Calculated properties

Compound & Symmetry & System & Functional & Result & experimental value \\
\hline
Sn2Pb3Se4Te & I4mm & - & LDA & lattice constant a 4.288 Å; unit cell dimension c 30.23 Å & - \\
Cu2ZnSnS4 & I-4 & - & GGA-PBE & lattice constant a 5.477 Å; unit cell dimension c 10.93 Å & a = 5.432 Å (powder, X-ray diffraction) \\
cesium lead oxide (Cs2PbO3) & Cmcm, No. 63 & - & GGA-PBEsol & lattice constant a 11.24 Å; b-axis lattice constant 7.731 Å; unit cell dimension c 6.063 Å; ρ 6.567 g/cm3; mean nearest-neighbour distance 2.375 Å; average bond length from Cs to its 5 closest atoms 3.057 Å & - \\
Mo4S3Te5 & Pm, No. 6 & Br on the S site (site 3 of 3), 1 in 6 & rev-vdW-DF2 & lattice constant a 5.882 Å; b-axis lattice constant 3.400 Å; unit cell dimension c 13.72 Å; average of the 3 shortest interatomic distances from the doping site 2.613 Å; volume change per atom 0.467 % & - \\
rhombohedral graphite (C) & R-3m, No. 166 & N substitutional, under -0.75% of biaxial strain in the (0001) plane, 1.56% N & rev-vdW-DF2 & lattice constant a 2.447 Å; unit cell dimension c 9.936 Å; average of the 3 shortest interatomic distances from the doping site 1.400 Å; volume change per atom -0.243 % & - \\
SnSi2CGe2 & P3m1 & under -2% of biaxial strain in the (0001) plane (on the ordered crystal's own axes) & GGA-PBEsol & lattice constant a 3.716 Å; unit cell dimension c 9.398 Å & - \\
tungsten molybdenum oxide (WMoO6) & P4mm, No. 99 & - & GGA-PBE & lattice constant a 5.331 Å; unit cell dimension c 4.066 Å; ρ 5.401 g/cm3; mean nearest-neighbour distance 1.821 Å; average bond length from W to its 5 closest atoms 1.883 Å & - \\
Ag3AsS4 & P-43m, No. 215 & - & r²SCAN & lattice constant a 5.665 Å & - \\
Cu3AsSe4 & I-42m, No. 121 & - & GGA-PBEsol & lattice constant a 5.539 Å; unit cell dimension c 10.98 Å & a = 5.57, c = 10.957 Å (298 K) \\
hafnium nickel germanide (HfNiGe) & F-43m, No. 216 & - & GGA-PBE & lattice constant a 5.858 Å; ρ 10.23 g/cm3; mean nearest-neighbour distance 2.537 Å; average bond length from Ge to its 4 closest atoms 2.537 Å & - \\
Pd2GeSi & Pmn2_1, No. 31 & under -3% of biaxial strain in the (010) plane (on the ordered crystal's own axes) & GGA-PBEsol & lattice constant a 3.330 Å; b-axis lattice constant 5.948 Å; unit cell dimension c 5.986 Å & - \\
gallium aluminum tin oxide (Ga2Al2SnO8) & C2/m, No. 12 & Cl on the O site (site 2 of 4), 4.17% Cl & r²SCAN & lattice constant a 12.06 Å; b-axis lattice constant 3.085 Å; unit cell dimension c 9.497 Å; average of the 3 shortest interatomic distances from the doping site 2.424 Å; volume change per atom 4.798 % & - \\
Co-Pd compound Co3Pd & Imm2, No. 44 & - & GGA-PBEsol & lattice constant a 2.571 Å; b-axis lattice constant 8.213 Å; unit cell dimension c 4.407 Å; ρ 10.11 g/cm3; mean nearest-neighbour distance 2.485 Å; shortest interatomic contact 2.475 Å & - \\
Ba-Al compound BaAl4 & I4/mmm, No. 139 & Si on the Al site (4-fold site), 2.08% Si & GGA-PBEsol & lattice constant a 4.518 Å; unit cell dimension c 11.20 Å; average of the 4 shortest interatomic distances from the doping site 2.625 Å; volume change per atom -0.279 % & - \\
gallium aluminum arsenide (GaAlAs2) & Pmn2_1, No. 31 & Sn on the Ga site, 1 in 8 & GGA-PBE & lattice constant a 4.100 Å; b-axis lattice constant 8.199 Å; unit cell dimension c 5.792 Å; average of the 4 shortest interatomic distances from the doping site 2.684 Å; volume change per atom 2.340 % & - \\
Mo3VS6Te2 & P3m1 & - & PBE+D3(BJ) & lattice constant a 3.230 Å; unit cell dimension c 24.81 Å & - \\
Ca-In compound CaIn2 & Cmcm, No. 63 & Pb on the In site, under +1% of biaxial strain in the (10-10) plane, 25% Pb & GGA-PBEsol & lattice constant a 4.923 Å; b-axis lattice constant 8.805 Å; unit cell dimension c 7.714 Å; average of the 10 shortest interatomic distances from the doping site 3.328 Å; volume change per atom 4.917 % & - \\
RuNiAl2 & Fm-3m & Ga substituting for Al, 1 in 16 & GGA-PBEsol & lattice constant a 5.842 Å; average of the 8 shortest interatomic distances from the doping site 2.528 Å; volume change per atom 0.116 % & - \\
Ta5NbC6 & C2/m & - & GGA-PBE & lattice constant a 5.481 Å; b-axis lattice constant 9.500 Å; unit cell dimension c 5.481 Å; ρ 13.20 g/cm3; mean nearest-neighbour distance 2.231 Å; conventional unit cell angle β 109.4 degrees & - \\
CrSiTe3 & R-3, No. 148 & Ga on the Si site, 1 in 6 & PBE+D3(BJ) & lattice constant a 6.786 Å; unit cell dimension c 19.25 Å; average of the 4 shortest interatomic distances from the doping site 2.554 Å; volume change per atom -1.628 % & - \\
hexagonal FeSe & P6_3/mmc, No. 194 & - & GGA-PBE & lattice constant a 3.838 Å; unit cell dimension c 5.035 Å; ρ 6.971 g/cm3; mean nearest-neighbour distance 2.533 Å; shortest interatomic contact 2.517 Å & a = 3.617, c = 5.88 Å (NiAs type), density = 6.7 g/cm³ (hexagonal, 298 K) \\
IrCo3Si4 & R3 & - & r²SCAN & lattice constant a 6.339 Å; unit cell dimension c 7.795 Å & - \\
Zr2TiNbSi4 & Pm & - & GGA-PBE & lattice constant a 5.187 Å; b-axis lattice constant 3.740 Å; unit cell dimension c 6.803 Å; ρ 5.481 g/cm3; mean nearest-neighbour distance 2.551 Å; average bond length from Nb to its 7 closest atoms 2.730 Å & - \\
alpha-V2O5 & - & Sn on the vanadium site, 25% Sn & PBE+D3(BJ) & lattice constant a 3.647 Å; b-axis lattice constant 12.33 Å; unit cell dimension c 4.077 Å; average of the 5 shortest interatomic distances from the doping site 2.010 Å; volume change per atom 1.233 % & - \\
Ta-W-Co compound Ta2WCo9 & R-3m, No. 166 & - & GGA-PBEsol & lattice constant a 5.064 Å; unit cell dimension c 18.43 Å; ρ 13.10 g/cm3; mean nearest-neighbour distance 2.454 Å; shortest interatomic contact 2.409 Å & - \\
Mg4TeSe3 & R3m, No. 160 & As on the Se site (site 1 of 3), under -3% of biaxial strain in the (0001) plane (on the ordered crystal's own axes), 1 in 12 & GGA-PBE & lattice constant a 4.197 Å; unit cell dimension c 43.76 Å; average of the 4 shortest interatomic distances from the doping site 2.556 Å; volume change per atom 0.695 % & - \\
In2Ga2Se3Te & P1, No. 1 & under +1% of biaxial strain in the (100) plane (on the ordered crystal's own axes) & PBE+D3(BJ) & lattice constant a 4.029 Å; b-axis lattice constant 6.995 Å; unit cell dimension c 8.438 Å & - \\
Th-Ga compound ThGa2 & P6/mmm, No. 191 & Pb on the Ga site, under -0.75% of biaxial strain in the (0001) plane, 1 in 16 & GGA-PBEsol & lattice constant a 4.188 Å; unit cell dimension c 4.268 Å; average of the 3 shortest interatomic distances from the doping site 2.577 Å; volume change per atom 1.094 % & - \\
K2PtCl4 & P4/mmm & Se substituting for Cl, 1 in 16 & r²SCAN & lattice constant a 7.102 Å; unit cell dimension c 4.108 Å; average distance from the dopant site to its nearest neighbor 2.338 Å; volume change per atom 1.466 % & - \\
Co-Ni-Cu compound CoNiCu & P3m1, No. 156 & - & GGA-PBEsol & lattice constant a 2.463 Å; unit cell dimension c 6.100 Å & - \\
silver tin selenide (AgSnSe2) & R-3m, No. 166 & Ti on the Sn site, 25% Ti & r²SCAN & lattice constant a 4.007 Å; unit cell dimension c 19.55 Å; average of the 6 shortest interatomic distances from the doping site 2.658 Å; volume change per atom -1.813 % & - \\
Pt2GeSi & - & (100) film, about 8 Å thick ({110} on the underlying tetragonal axes) & GGA-PBE & lattice constant a 4.976 Å; b-axis lattice constant 5.059 Å; mean nearest-neighbour distance 2.475 Å; vertical height h between the lowest and highest atoms 5.277 Å & - \\